Computed values

TPSS gives Mg2Pd (No. 140) a volume of 19.0 Å³/atom.
PET-OMat-S (machine-learned potential) predicts that BeCu2BrCl3 (Cm) (-0.8% biaxial strain in the (010) plane) has a volume of 21.5 Å³/atom.
HSE12s predicts that Zr2CuSn (No. 123) has a volume of 19.8 Å³/atom.
GGA-PBEsol predicts that Sr3CaSe8 (P2) (+2.4% uniaxial strain along [001]) has a volume of 27.2 Å³/atom.
r²SCAN gives AlB4N5 (No. 160) ((0001) plane strained biaxially by -1%) a volume of 6.7 Å³/atom.
GGA-PBEsol predicts that Si4C3Ge (No. 121) has a volume of 12.5 Å³/atom.
HISS predicts that ordered CdGe0.5Si0.5Bi2 (No. 82) (3 GPa) has a volume of 31.5 Å³/atom.
r²SCAN predicts that CoGe2Al6 (No. 189) has a volume of 15.8 Å³/atom.
GGA-PBEsol gives LuRu2Ga2B (No. 123) a volume of 15.0 Å³/atom.
GGA-PBEsol gives K2OsO2BrCl3 (No. 42) a volume of 24.2 Å³/atom.
GGA-PBEsol predicts that RuCu3Al2 (No. 65) has a volume of 12.7 Å³/atom.
rev-vdW-DF2 gives ZnS (No. 180) a volume of 18.1 Å³/atom. As measured, ZnS (P63mc) has a volume of 19.81 Å³/atom (diffraction).